* ZnPb$_{2}$Se$_{2}$Te (space group P$\bar{3}$m1): r2SCAN-L volume 27.5 Å³ per atom
* ordered BaI$_{0.5}$Br$_{1.5}$ (space group P$\bar{4}$m2): PBEsol volume 38.8 Å³ per atom
* Pd$_{2}$Rb$_{3}$CsTe$_{4}$ (space group C2): r2SCAN volume 36.5 Å³ per atom
* Pt$_{3}$Mo (space group Pmmn), -0.8% biaxial strain in the (100) plane: PBEsol volume 14.8 Å³ per atom
* MoScN$_{3}$ (space group Ama2), +3% biaxial strain in the (100) plane: HSE06 volume 13.4 Å³ per atom
* Pb$_{2}$BeMgP$_{4}$ (space group I$\bar{4}$): PBEsol volume 23.2 Å³ per atom
* SnSc$_{2}$Se$_{4}$ (space group C2/m): LDA volume 24.9 Å³ per atom
* InNb$_{3}$ (space group Pm$\bar{3}$n), -0.5% biaxial strain in the (110) plane: HSE06 volume 18.6 Å³ per atom; vs lab value: unstrained InNb3 (Pm-3n): volume 18.64 Å³/atom (diffraction)
* V4W (space group I4/m): r2SCAN+SOC volume 13.8 Å³ per atom
* ordered In$_{0.5}$Ga$_{0.5}$Bi (space group I$\bar{4}$2d): r2SCAN+SOC volume 35.6 Å³ per atom
* Pd$_{3}$Te$_{2}$ (space group R32): HSE06 volume 21.3 Å³ per atom
* Zr$_{2}$N (space group I4$_{1}$/amd), +4.5% biaxial strain in the (001) plane: PBEsol volume 16.8 Å³ per atom
* KTlCu₂BrCl₃ (space group P1): HSE06 volume 30.5 Å³ per atom
* Al$_{2}$CO (space group P$\bar{4}$m2), -2% biaxial strain in the (001) plane: PET-OMAD-S (machine-learned potential) volume 11.0 Å³ per atom
* 211 MAX phase AlZr$_{2}$C: r2SCAN+SOC volume 17.4 Å³ per atom
* VWTiC$_{3}$ (space group P3m1): HSE06 volume 9.6 Å³ per atom
* NiV (space group P2$_{1}$/m), -1.6% uniaxial strain along [010]: MEAM (force field) volume 12.4 Å³ per atom
* Pd$_{2}$Ti (space group I4/mmm): PET-MAD-S 1.6 (machine-learned potential) volume 15.2 Å³ per atom
* Li$_{4}$K$_{2}$AsSb (space group Pmm2): r2SCAN volume 25.4 Å³ per atom
* ordered SrSe$_{0.25}$Te$_{0.75}$ (space group Cmmm): LDA volume 33.2 Å³ per atom
* RuPt2 (space group C2/m): HSEsol volume 14.2 Å³ per atom
* TlLi$_{2}$SbO$_{4}$ (space group I$\bar{4}$2m): PBEsol volume 14.2 Å³ per atom
* Zr5Si (space group R32): rMS-RPBEl volume 21.4 Å³ per atom
* Nb$_{2}$ZrHfSi$_{2}$ (space group I4mm): r2SCAN volume 17.9 Å³ per atom